Computed values

TaRuCu (space group I4mm) / PBEsol / elastic stiffness coefficient c13: 167.4 GPa / elastic stiffness coefficient c33: 381.5 GPa / elastic stiffness coefficient c44: 92.96 GPa / polarization-averaged intraband plasma energy: 2.574 eV / bare in-plane plasma frequency ω_p,ab: 2.541 eV / intraband plasma frequency ω_p (E ∥ c): 2.639 eV
Zr3S2Se3Te (space group P3m1) / r2SCAN-L / D(E) averaged from about 0.2 eV below to about 0.2 eV above E_F: 0.213 states/eV per atom
Eu3Bi2 (space group P-3m1) / SevenNet-0 (machine-learned potential) / elastic stiffness coefficient c44: 7.24 GPa / Poisson's ratio (Voigt–Reuss–Hill average): 0.387 / isotropic aggregate V_P: 2.274 km s⁻¹ / S-wave velocity of the polycrystalline material: 0.977 km s⁻¹ / Θ_D (elastic): 97.39 K
SrCaHf2N4 (space group P4mm), -0.8% (001) biaxial strain / LDA / computed band gap: 1.61 eV
Sr2PdPtSn6 (space group Amm2) / PBEsol / formation energy: -0.64 eV atom⁻¹
NaInS2 (space group R-3m) / r2SCAN / volume: 20.9 Å³ per atom [observed: volume = 20.76 Å³/atom (diffraction)]
Mg3ZnO4 (space group P-43m) / PBE0 / computed minimum direct energy gap: 5.152 eV
Ta2NbC2Si (space group I4mm) / PET-MAD-S 1.6 (machine-learned potential) / Hill shear modulus: 93.79 GPa / Hill Young's modulus E_H: 244.8 GPa / elastic stiffness coefficient c11: 371.9 GPa / elastic stiffness coefficient c12: 190.7 GPa / elastic stiffness coefficient c13: 113.7 GPa / elastic stiffness coefficient c33: 323.1 GPa
RhNi2Al3 (space group P4/mmm) / HSE06 (remark: doubtful: it includes the strain energy of another functional's geometry) / formation energy: -0.92 eV atom⁻¹
Cs2Sr2PBi (space group P4mm) / mBJ (remark: doubtful) / m_h* (harmonic average over directions): 1.171 m_0
GeSi7 (space group P-43m), under uniaxial strain of +1.2% in the [111] direction / r2SCAN / a-axis length: 5.480 Å / density ρ: 2.717 g cm⁻³ / ⟨d_NN⟩: 2.365 Å / shortest bond length from Si to its first coordination sphere: 2.361 Å / longest Si–X distance (X = first-shell neighbor): 2.407 Å / mean transverse strain ε_trans: -0.191 %
ZnAgIn2Al6 (space group Amm2) / PBEsol / average nearest-neighbor distance around Ag (CN = 5): 2.611 Å
Y2CBr2 (space group R-3m) / r2SCAN+D3(BJ) / computed band gap: 1.17 eV
Cd3PbTe4 (space group Pmm2) / PBEsol / lowest optical phonon frequency at Γ (imaginary shown as negative): 14.01 cm⁻¹ / relative permittivity ε_r (electronic contribution, averaged over directions): 8.920 / n_∞ (orientational average): 2.987
Ta2NiAu (space group P4mm) / SevenNet-0 (machine-learned potential) (remark: doubtful: it relaxed to a cell whose proportions differ from the given one's by over 8%) / volume: 16.3 Å³ per atom
Rb2HgGeSe4 (space group I-42m) / TASK / m_h* (harmonic average over directions): 0.984 m_0
SrAlZn2Ga (space group Imm2) / HISS / computed band gap: 0.00 eV
TaRuAl (space group I4mm) / r2SCAN / product of resistivity and electron mean free path in the ab plane: 28.29 10⁻¹⁶ Ω m² / c-axis resistivity–mean free path product: 19.11 10⁻¹⁶ Ω m²
Ti3NbC2 (space group R-3m) / PBEsol / density ρ: 5.504 g cm⁻³ / ⟨d_NN⟩: 2.108 Å / a-axis length: 6.149 Å / cell length c: 14.40 Å / ⟨d⟩ from the Nb site to its 3 NNs: 2.129 Å
GaB3P2Sb2 (space group Cmm2) / r2SCAN (remark: doubtful: differences from other cells or methods may come from unequal k-meshes, smearings or other settings) / linear CTE α_avg (300 K): 4.957 10⁻⁶/K / Grüneisen γ(300 K): 0.834
Ta2WN3 (space group P-62c) / PBEsol / volume: 11.0 Å³ per atom
In3PSb2 (space group P3m1) / HSE06 / volume: 31.8 Å³ per atom
aluminum monotelluride (space group C2/m) / r2SCAN+rVV10 / D(E) averaged from about 0.4 eV below to about 0.4 eV above E_F: 0.403 states/eV per atom
Pt2CoAl (space group P4/mmm) / r2SCAN+rVV10 / total magnetic moment per atom: 0.52 μ_B/atom